Simulation summary

hcp copper, (0001) facet, 16.6 Å thick film; PBEsol; theoretical VBM–CBM gap: 0.0 eV; vs expt.: bulk Cu (Fm-3m): band gap 0 eV (a metal, no gap)
ordered Bi3SbSe3.5S2.5, nanosheet; HSE06@PBE; theoretical VBM–CBM gap: 1.3 eV
zinc silicon nitride (R3m, no. 160); HSE06@PBE; theoretical VBM–CBM gap: 2.2 eV
Ta2NbGe4Si2 (C222), (001) surface, 20.0 Å film; r2SCAN; theoretical VBM–CBM gap: 0.0 eV
3R-MoS2 (R3m), sheet, 3 layers; HSE06@PBE (remark: doubtful: the step to a band edge, which was taken from another method's bands, may not hold here); theoretical VBM–CBM gap: 1.5 eV
Se2SiO6 (P21/c), (010) surface, 6.5 Å film; HSE06; theoretical VBM–CBM gap: 3.8 eV
ordered Ga0.2Al0.8As (I-4, no. 82); PBE+D3; theoretical VBM–CBM gap: 1.5 eV
anatase titanium(IV) oxide (I41/amd, no. 141), (110) facet, 6.7 Å thick film; PBE+U; theoretical VBM–CBM gap: 2.5 eV; vs expt.: bulk TiO2 (anatase, I41/amd): band gap 3.21 eV
ordered AlSb0.4P0.2As0.4 (Cm, no. 8); HSE06@PBE; theoretical VBM–CBM gap: 1.6 eV
HfTaSSe3 (Cm, no. 8); PBE+D3(BJ); theoretical VBM–CBM gap: 0.0 eV
InAlN2 (R3m), (11-20) surface, 8.3 Å film; PBE; theoretical VBM–CBM gap: 0.7 eV; vs expt.: Al0.5In0.5N (alloy, wurtzite, P63mc): optical gap 2.56 eV (film, sputtered on sapphire, degenerate n-type 10^20-10^21 cm-3, Burstein-Moss shifted)
β-gallium monoselenide, nanosheet, 3 ML; HSE06+D3(BJ); theoretical VBM–CBM gap: 2.1 eV; vs expt.: GaSe (P63/mmc): band gap 3.5 eV (film, doped, 1 layer, 77 K, scanning tunnelling spectroscopy)
tungsten(IV) oxide (P63/mmc, no. 194), nanosheet, layer count 1; PBE0@PBE; theoretical VBM–CBM gap: 2.8 eV
ordered HgSe0.5Te0.5 (R3m, no. 160), (11-20) facet, 6.7 Å thick film; HSEsol; theoretical VBM–CBM gap: 1.3 eV
In3P2As (Imm2), (010) surface, 12.6 Å film; HSE06@PBE; theoretical VBM–CBM gap: 1.3 eV
CaCl2-type CaBr2 (Pnnm), (001) surface, 6.5 Å film; PBEsol; theoretical VBM–CBM gap: 4.1 eV